Computed values

Cr1 Na1 Se2 [No. 166]; LDA; magnetic moment: 0.75 μB/atom [expt.: saturation moment per atom = 0.75 μB (single crystal, in a saturating field, 2 K, SQUID magnetometry)]